Calculated properties

[MACE-MPA-0+D3(BJ) (machine-learned potential)] bulk Janus 3R-MoSSe: cell volume per atom = 19 Å^3/atom
[PBE+D4] InBSb2 (P-4m2, #115), biaxially strained by +3% in the (100) plane: cell volume per atom = 27 Å^3/atom
[GFN1-xTB (tight binding)] Pt2TiSe6 (P-3m1, #164), biaxially strained by -1.2% in the (0001) plane: cell volume per atom = 18 Å^3/atom
[DFT-PBEsol] NbYBe2Si2 (P-3m1, #164), biaxially strained by +1% in the (0001) plane: cell volume per atom = 15 Å^3/atom
[DFT-PBEsol] InNbS4 (Cmmm), at 6 GPa: cell volume per atom = 21 Å^3/atom
[PBE+D3(BJ)] AuGaF4 (Cmmm): cell volume per atom = 15 Å^3/atom
[DFT-PBEsol] SnRb2As2 (Ibam, #72): cell volume per atom = 36 Å^3/atom [experimental value: volume 36.15 Å³/atom (diffraction)]
[PET-OMat-S (machine-learned potential)] ZnS (zinc sulphide) (P3m1, #156): cell volume per atom = 20 Å^3/atom [experimental value: ZnS (4-layer polytype, P63mc): volume 19.81 Å³/atom (diffraction)]
[DFT-PBE] CuGaSi (P42/mmc): cell volume per atom = 16 Å^3/atom
[DFT-PBEsol] NbAsP (Cm), -0.75% uniaxial strain along [010]: cell volume per atom = 17 Å^3/atom
[MACE-MPA-0 (machine-learned potential)] tetragonal BaNi2As2 (I4/mmm), -2.4% uniaxial strain along [110]: cell volume per atom = 20 Å^3/atom
[DFT (r2SCAN)] cubic calcium zirconate (Pm-3m, #221), external pressure of 3 GPa: cell volume per atom = 14 Å^3/atom [experimental value: CaZrO3 (Pm-3m) at ambient pressure: volume 12.99 Å³/atom (diffraction)]
[DFT (r2SCAN)] Y2LiNaS4 (P-1, #2), C2/m atomic arrangement: cell volume per atom = 21 Å^3/atom
[EAM (force field)] bcc iron, external pressure of 6 GPa: cell volume per atom = 11 Å^3/atom [experimental value: Fe (Im-3m) at ambient pressure: volume 11.78 Å³/atom (diffraction)]
[PBE+D3(BJ)] NbMoSe4 (P-6m2, #187), biaxially strained by +0.8% in the (0001) plane: cell volume per atom = 21 Å^3/atom
[PET-OMat-S (machine-learned potential)] hexagonal potassium antimonide: cell volume per atom = 44 Å^3/atom [experimental value: volume 42.02 Å³/atom (diffraction)]